rhombohedral ScWN$_3$ [R3c], electrons as charge carriers / r²SCAN + SOC / S (300 K, doping 1e+18 cm⁻³): -544 μV/K / S (300 K, doping 1e+19 cm⁻³): -347 μV/K / S (300 K, doping 1e+20 cm⁻³): -163 μV/K / S (300 K, doping 1e+21 cm⁻³): -58 μV/K
hcp iron / r²SCAN / B: 147 GPa [observed: bulk modulus = 165 GPa (hcp, equation-of-state fit extrapolated to zero pressure, X-ray diffraction compression)]
monoclinic MgBe$_2$Te$_3$ [Cc] / r²SCAN and r²SCAN+rVV10 (remark: signs depend on the cell's orientation) / ionic contribution to the electro-optic coefficient r$_{23}$: 0.28 pm/V / ionic contribution to the electro-optic coefficient r$_{62}$: -0.55 pm/V / ionic contribution to the electro-optic coefficient r$_{21}$: -0.56 pm/V / ionic contribution to the electro-optic coefficient r$_{13}$: 0.34 pm/V / ionic contribution to the electro-optic coefficient r$_{11}$: 0.65 pm/V / ionic contribution to the electro-optic coefficient r$_{51}$: 0.37 pm/V
monoclinic Ag$_2$HgGeTe$_3$Se [Cm] / HSE06 + SOC / smallest eigenvalue of the σ/τ tensor at zero doping and 300 K: 0.00028 ×10¹⁸ per Ω m s / smallest eigenvalue of the σ/τ tensor at zero doping and 600 K: 0.039 ×10¹⁸ per Ω m s / smallest eigenvalue of the σ/τ tensor at zero doping and 900 K: 0.31 ×10¹⁸ per Ω m s
orthorhombic Gd$_3$RuO$_7$ [Cmc2$_1$] / r²SCAN / μ_0M_s: 0.56 T
Ru2ZrSi [Fm-3m], holes / HSE06 + SOC / S (900 K, doping 1e+18 cm⁻³): 423 μV/K / S (900 K, doping 1e+19 cm⁻³): 322 μV/K / S (900 K, doping 1e+20 cm⁻³): 154 μV/K
tetragonal RbLaMo$_2$O$_8$ [P4/nnc] / r²SCAN / √⟨u_c²⟩ of O at 298 K: 0.116 Å / r.m.s. amplitude of thermal vibration of O transverse to the c-axis at T = 298 K: 0.115 Å
clinopyroxene magnesium metagermanate [C2/c], T/K = 600 / r²SCAN / cubic anharmonic force as a percentage of the harmonic force at classical thermal displacements: 21 / 4ph percentage of the scattering rate of heat-carrying modes: 7 / coherence contribution to lattice thermal conductivity in percent: 12
monoclinic Na$_2$Cu$_2$(P$_2$O$_7$)F$_2$ [C2/c] / PBEsol+U (remark: without LO-TO splitting) / highest phonon wavenumber at q = 0 (without LO–TO splitting): 1167 1/cm
cubic RbBi$_2$ [Fd$\bar{3}$m] / r²SCAN+rVV10 / max. phonon frequency: 88 1/cm / arithmetic mean of the phonon frequencies: 61 1/cm / Debye temperature from the first moment of the phonon density of states: 117 K / width of the widest forbidden frequency range between phonon bands: 0 1/cm / energy of zero-point lattice vibrations: 11.3 meV/atom / specific heat at constant volume at 298 K: 0.147 J/(g K) [observed: Debye temperature = 127 K (single crystal, calorimetric, low-temperature specific heat)]
monoclinic Cu$_2$CoF$_9$ [C2/m] / r²SCAN+U (remark: has imaginary modes; without LO-TO splitting) / highest phonon wavenumber at q = 0 (without LO–TO splitting): 629 1/cm
K2NaInP2 [Ibam], electrons / HSE06 + SOC / S (900 K, doping 1e+18 cm⁻³): -458 μV/K / S (900 K, doping 1e+19 cm⁻³): -271 μV/K / S (900 K, doping 1e+20 cm⁻³): -152 μV/K